DFT results

HSE gives LiAlSe₂ (Pna2₁) a theoretical band gap of 4.22 eV. In the lab, it shows a band gap of 3.6 eV (powder, optical band gap).
HSE gives BaIn₄Se₇ (Pmn2₁) a theoretical band gap of 2.07 eV.
HSE06+D3 predicts that CdGaSbS (R3m) has a theoretical band gap of 0.97 eV.
r²SCAN+rVV10 gives LiAgGa₂ (I4̄m2) a theoretical band gap of 0.00 eV.
r²SCANh predicts that 2H-LiTaS2 (P63/mmc) has a theoretical band gap of 1.25 eV.
HSE gives CaCu2S2 (P-3m1) a theoretical band gap of 2.38 eV.
HSE gives Na2CaSnS4 (I-4) a theoretical band gap of 3.61 eV.
HSE gives Zn₂SnO₄ (R3̄) a theoretical band gap of 2.86 eV.